When ilmenite-type BiAgO$_{3}$ is calculated with r²SCANh, the magnetization M is 0.00 μ_B/atom. We ran r2SCAN on the (111) face of CuAl2-type NiZr$_{2}$ (treated as non-magnetic) and found that its work function φ is 3.66 eV. We ran r2SCAN on Sn$_{3}$PdLa (I4mm, tetragonal) and found that its bulk modulus B is 74 GPa. When Ruddlesden-Popper Sr2TiO4 (I4/mmm) is calculated with HSE06, the theoretical band-gap energy is 3.54 eV. In the lab, Sr2TiO4 (I4/mmm) shows a band gap of 3.46 eV (K2MgF4-type layered perovskite, powder, diffuse reflectance spectroscopy). We ran r²SCAN, harmonic on Nb$_{4}$Ra$_{5}$O$_{15}$ (P$\bar{3}$m1, trigonal) and found that its lowest zone-center optical phonon frequency from r2SCAN (imaginary modes shown as negative) is 36 1/cm, its r2SCAN wavenumber of the highest optical mode at Γ excluding the non-analytical term is 843 1/cm, its softest cell-doubling zone-boundary phonon in r2SCAN (imaginary frequencies given as negative) is 25 1/cm, its most negative vibrational frequency with the r2SCAN meta-GGA (0 if all frequencies are real) is 0 1/cm, its highest r2SCAN phonon frequency is 849 1/cm and its mean vibrational frequency from the r²SCAN functional is 301 1/cm. We ran r²SCAN+rVV10 on HgCsI$_{3}$ (Pmma, orthorhombic) and found that its magnetization M is 0.00 μ_B/atom. When AgK$_{2}$Sb (Cmcm, orthorhombic) is calculated with r2SCAN, the aa component of the lattice thermal conductivity tensor at 300 K (BTE with r2SCAN force constants) is 0.87 W/m·K, the lattice thermal conductivity along the b axis at 300 K (BTE, r2SCAN) is 0.84 W/m·K, the κ$_{L}$ along c at 300 K (r2SCAN-BTE) is 1.04 W/m·K, the Λ at κ$_{cum}$/κ$_{L}$ = 0.5 (r2SCAN phonon BTE, 300 K) is 15.3 nm, the mean κ$_{lat}$ at 300 K with no phonon–isotope scattering (r2SCAN phonon BTE) is 0.92 W/m·K and the four-phonon contribution to the total scattering rate of heat-carrying phonons at 300 K (BTE, r2SCAN) is 15.1 %. We ran r2SCAN on cinnabar-type HgSe (P3$_{2}$21, trigonal) and found that its average volume per atom is 27.8 Å³/atom. When HgSe (F-43m) is measured, the volume is 28.15 Å³/atom (diffraction). When ordered MgSnAs$_{1.5}$P$_{0.5}$ (C2, monoclinic) is calculated with r2SCAN, the maximum directional lattice thermal conductivity at 300 K from the Boltzmann transport equation with r2SCAN is 14.16 W/m·K. We ran r²SCAN, from the optical spectrum on epsilon-Fe2N-type W$_{2}$C and found that its Drude plasma energy ħω_p is 5.07 eV. When Bi4GeSe4 (P-3m1) is calculated with r²SCAN+D4, the elastic shear modulus is 19 GPa and the Young's modulus (Y) is 48 GPa. We ran Boltzmann equation in r²SCAN+U, with Bi's mass set to 121.8 on BiMg2MnO6 (P1) (temperature: 300, mass of: Bi, mass: 121.8) and found that its mean phonon Γ/ω at 300 K (r2SCAN+U BTE, atomic mass of one species altered) is 1.40 %, its coherence fraction κ$_{C}$/κ$_{L}$ at 300 K (r2SCAN+U, BTE, one element's mass changed) is 3.00 %, its ratio of four-phonon to total scattering for heat-transporting modes at T = 300 K in an r2SCAN+U BTE calculation with the mass of one atomic species altered is 4.0 % and its mean free path above which phonons carry half of the heat at 300 K (Boltzmann transport equation, r²SCAN+U, altered mass for one element) is 55.4 nm. When Cr$_{2}$SiO$_{4}$ (Fddd, orthorhombic) is calculated with HSE06, the theoretical band-gap energy is 4.09 eV. When SnSc$_{2}$Sb (Cmcm, orthorhombic) is calculated with r²SCAN, for the best-conducting or the mean polarisation (remark: above a zero of ε1 at 0.69 eV that is too damped to count), the E$_{pl}$ of the lowest plasmon mode (best-conducting or average polarization) is 15.00 eV. When SnGa$_{3}$Sr$_{2}$ (Fmmm, orthorhombic) is calculated with r2SCAN, the theoretical band-gap energy is 0.00 eV. We ran perturbation theory for phonon-assisted absorption (PBEsol, moved to HSE06's band edges) on zinc blende Ge$_{0.5}$Si$_{0.5}$ (F$\bar{4}$3m, cubic) and found that its phonon-assisted optical absorption coefficient α at 0.2 eV above the band gap (T = 10 K) is 22.2 per cm and its indirect (phonon-assisted) absorption coefficient slightly above the bandgap is 57.2 per cm. When the (11$\bar{2}$0) face of MnZn$_{3}$S$_{4}$ (P3m1, trigonal) is calculated with r²SCAN+U, the surface energy is 0.51 J/m^2. We ran Meep, on r²SCAN+U with the gap of HSE06 on Cu$_{2}$GaO$_{5}$B ludwigite (gap: HSE06, wavelength: 233, period: 94, width: 28, height: 141) and found that its ER of the wire-grid polarizer (WGP) at 233 nm is 9.7 dB and its WGP transmittance at 233 nm is 68 %. We ran the bands' velocities (r²SCAN, with PBEsol's spin-orbit correction) on PtTe$_{2}$ (P$\bar{3}$m1, trigonal) and found that its ħω_p (r²SCAN) is 3.39 eV. In experiments on PtTe2 (P-3m1), the plasma energy is 3.43 eV (in the basal plane, at 10 K, from infrared reflectivity, on a single crystal). When inverse spinel Ga$_{2}$MgO$_{4}$ (Imma, orthorhombic) is calculated with r²SCAN+rVV10, the bulk modulus B is 200 GPa. As measured, Ga2MgO4 (spinel, Fd-3m) has a bulk modulus of 192 GPa (single crystal, 298 K, derived from measured elastic stiffnesses). We ran r²SCAN+rVV10 on Bi$_{2}$SbSe$_{4}$ (C2/m, monoclinic) and found that its ΔH$_{f}$ is -0.25 eV atom⁻¹. When In$_{2}$Cd$_{2}$O$_{5}$ (R3m, rhombohedral) is calculated with r2SCAN, the density is 6.72 g/cm^3, the energy relative to the most stable decomposition products is 104 meV per atom and the cohesive energy is 3.85 eV atom⁻¹. We ran r²SCAN+U on Mn$_{3}$CrP$_{4}$O$_{16}$ (P1, triclinic) and found that its density is 3.68 g/cm^3 and its energy relative to the most stable decomposition products is 23 meV per atom. When Hf7TiO16 (P1) is calculated with r2SCAN, the elastic shear modulus is 102 GPa and the Young's modulus (Y) is 252 GPa. When Th$_{2}$N$_{2}$Te (I4/mmm, tetragonal) is calculated with r2SCAN, the bulk modulus B is 84 GPa. When ZrWO4 (I41/amd) is calculated with r²SCAN+U, the maximum local magnetic moment is 1.13 μ_B, the saturation magnetic polarisation J$_{s}$ is 0.37 T and the energy gain of the FM state over the most stable alternative spin configuration is 2 meV per magnetic atom. When Co$_{2}$FeY$_{2}$ (Cmce, orthorhombic) is calculated with r2SCAN, the magnetization M is 0.00 μ_B/atom. We ran r²SCAN+rVV10 on SnHgRb$_{2}$S$_{4}$ (C2, monoclinic) and found that its magnetization M is 0.00 μ_B/atom. We ran HSE06 on GaZn$_{2}$CuSe$_{4}$ (I$\bar{4}$, tetragonal) and found that its average volume per atom is 22.6 Å³/atom. We ran Meep, on r²SCAN on Ni$_{3}$TlO$_{6}$ (Cmcm, orthorhombic) (gap: own, wavelength: 365, period: 100, width: 30, height: 150) and found that its ER of the wire-grid polarizer (WGP) at 365 nm is 19.5 dB and its WGP transmittance at 365 nm is 66 %. We ran r2SCAN on ω-Al$_{7}$Cu$_{2}$Rh and found that its hyperbolic window width ΔE is 0.00 eV, its C* (CIE L*C*h) is 3, its color coordinate L* is 83, its a* is 1, its yellowness (b*) is -3 and its lowest plasma energy ħω_p over all polarisations is 2.85 eV. When WTi (Cmmm, orthorhombic) is calculated with PBEsol, the average volume per atom is 15.6 Å³/atom.